Ga6N5P (space group No. 156) was studied in DFT (PBE), where its electronic density of states near the Fermi level (within about 0.4 eV) equals 0.044 states/eV per atom.
Within DFT (PBEsol), the yttrium indium nitride YIn3N4 (space group No. 166) is found to have an atomic volume of 13.0 Å^3/atom.
Experiment gives GaN (P63mc) a volume of 11.52 Å³/atom (diffraction). wurtzite GaN was studied in DFT (PBEsol), where its atomic volume equals 11.4 Å^3/atom.
Within DFT (PBE), the manganese sulfide MnS (space group No. 194) (remark: not the ground state) is found to have a net spin moment of 2.10 μB per atom.
Within DFT (PBE), Ga2ScB3N6 (space group P3m1) is found to have an E_form of -0.49 eV atom⁻¹.
Be4HfTi3Si4 (space group P2/m) was studied in DFT (PBEsol), where its a-axis lattice constant equals 6.355 angstrom, its cell length b equals 3.665 angstrom, its c lattice constant equals 6.586 angstrom, its crystallographic density D_x equals 5.093 g cm⁻³, its mean nearest-neighbor separation equals 2.295 angstrom and its angle β between the conventional lattice vectors a and c equals 90.00 degrees.
the lithium cobalt tantalum oxide Li2Co3TaO8 (space group No. 166) (+2% uniaxial strain along [0001]) was studied in PET-MAD-S 1.6 (machine-learned potential), where its elastic strain energy equals 2.748 meV/atom and its uniaxial stress σ (positive in tension) equals 4.535 GPa.
PbSe2O5 (space group P21/c) was studied in HSE06 hybrid DFT, where its calculated E_g equals 4.24 eV.